AlScAs2 in P3m1, #156
functional: PET-MAD-S 1.6 (machine-learned potential)
enthalpy of formation: -0.8 eV per atom

SnCsP in P4/nmm, #129
functional: RPBE
mh* (harmonic average over directions): 1.192 m_e

MgZnSe2 in P3m1, +1% biaxial strain in the (0001) plane
functional: PET-MAD-S 1.6+D3(BJ) (machine-learned potential)
elastic strain energy: 1.528 meV per atom
mean in-plane normal stress in the tension-positive convention: 0.989 GPa

alpha-quartz SiO2 in P3121
functional: DFT-PBEsol
compression modulus: 30 GPa
expt.: bulk modulus = 36.6 GPa (quartz)

cubic AlSb
functional: DFT-PBEsol
volume: 29 Å^3/atom
expt.: volume = 28.86 Å³/atom (diffraction)

Na in Im-3m, #229, +2.25% [110]/[001] shear strain
functional: EAM (force field)
elastic strain energy: 0.347 meV per atom
shear stress component: 0.126 GPa

wurtzite ZnO in P63mc, #186, ε_biax = +2.25% in the (0001) plane
functional: DFT (LDA)
mh* (harmonic average over directions): 0.495 m_e
elastic strain energy: 7.616 meV per atom
mean in-plane normal stress in the tension-positive convention: 4.689 GPa
expt.: unstrained ZnO (wurtzite, P63mc): hole mass = 0.59 m_e

cubic InP in F-43m, #216, ε_biax = -0.75% in the (001) plane
functional: DFT-PBEsol
min. optical phonon freq. at Γ (imag. as negative): 297.3 1/cm
orientation-averaged phonon thermal conductivity at 300 K: 66.77 W/(m·K)
lattice thermal conductivity κ⊥ (normal to c) at 300 K: 65.92 W/(m·K)
κL along the c axis at 300 K: 68.45 W/(m·K)
lattice thermal conductivity (κxx + κyy + κzz)/3 at 300 K with one isotope per element: 67.53 W/(m·K)
expt.: InP (F-43m): thermal conductivity = 0.68 W/(cm K) (300 K, n-type); unstrained InP (F-43m): thermal conductivity = 68 W/(m K) (300 K, handbook value); unstrained InP (cubic, F-43m): thermal conductivity = 70 W/(m K)